Simulation summary

[MS2] monoclinic Ge4N8SiSn (space group No. 6) (remark: doubtful: it includes the strain energy of another functional's geometry): enthalpy of mixing ΔH_mix from the Pm end members Ge2SiN4 and Ge2SnN4 = 32.52 meV per atom
[DFT-PBE] chalcopyrite BCuS2(110) surface, 7.0 Å film: theoretical energy gap = 1.44 eV; vs observed: BCuS2 (I-42d): optical gap = 3.61 eV (at an unstated temperature, by diffuse reflectance, on a powder)